DFT results

Calculations on BeZn₄Se₃Te₂ (Imm2) (uniaxial strain ∥ [010]: -0.5%) with PBEsol yield a theoretical VBM–CBM gap of 1.22 eV. With revTPSS, we obtain for FeCo2AlC (P4/mmm) a magnetic moment per atom of 0.28 μB/atom. With r²SCAN, we obtain for InGaAl4Sb6 (P3m1) a formation energy per atom of -0.24 eV/atom. Calculations on cubic MgRbCl₃ with TPSS yield a theoretical VBM–CBM gap of 4.48 eV. With PBEsol, we obtain for ZnLiVO₄ (Cmcm) (at p = 5 GPa) a static dielectric constant ε_0 of 11.4. Experimentally, ZnLiVO4 (R-3) at ambient pressure has a static permittivity of 7.6 (microwave dielectric measurement). Calculations on SrMn₂Sb₂ (P3̄m1) with LDA (remark: not the ground state) yield a magnetic moment per atom of 0.93 μB/atom. With HSE12s, we obtain for TiMnPt2 (I4/mmm) a DOS near E_F (about ±0.2 eV) of 0.235 states/eV per atom, a spin polarisation near the Fermi level of -1.93 % and a largest single-site spin moment (m_max) of 4.503 μB. Calculations on corderoite (Hg3S2Cl2) (I213) with HSE06 yield a theoretical smallest valence-to-conduction band gap at the same k-point of 3.096 eV. Experimentally, it has an optical gap of 3.2 eV. Calculations on V₃Fe (Pm3̄n) (-0.75% equibiaxial strain in (001)) with AM05 yield a DOS near E_F (about ±0.2 eV) of 0.786 states/eV per atom, a strain energy per atom of 2.251 meV atom⁻¹ and a mean biaxial stress (tension positive) of -3.840 GPa. With PET-OMat-S (machine-learned potential), we obtain for K₂SiCl₆ (Fm3̄m) (remark: without LO-TO splitting) a maximum zone-center phonon frequency (no LO-TO splitting) of 397 cm^-1. With r²SCAN, we obtain for Ti₆CuPd (Pm3̄) a resistivity ρ at 300 K of 78.2 μΩ·cm. With MS1, we obtain for A15 V₃Sn (Pm3̄n) (+0.5% equibiaxial strain in (001)) a theoretical VBM–CBM gap of 0.00 eV. In experiments on unstrained V3Sn (Pm-3n), the band gap is 0 eV (a metal, no gap). Calculations on BaAuZn₂Ga (I4mm) with MACE-MPA-0 (machine-learned potential) yield an elastic modulus C44 of 24.00 GPa, an isotropic Poisson ratio (VRH) of 0.330, a polycrystalline longitudinal sound velocity of 2.979 km/s, a transverse sound velocity v_t of the polycrystalline aggregate of 1.502 km/s and a θ_D from the mean sound velocity of 175.9 K. With optPBE-vdW, we obtain for CSi₃ (P2/m) a DOS near E_F (about ±0.4 eV) of 0.140 states/eV per atom and a highest zone-center phonon frequency of the computed cell of 762.3 cm^-1. Calculations on NiPtAg₂O₄ (P2/m) (uniaxial strain ∥ [010]: +1.5%) with PBEsol (remark: without LO-TO splitting) yield a maximum zone-center phonon frequency (no LO-TO splitting) of 665 cm^-1. Calculations on MoNi₃ (Pm3̄n) with OFR2 yield a ΔE relative to I4/mmm of 32.76 meV atom⁻¹.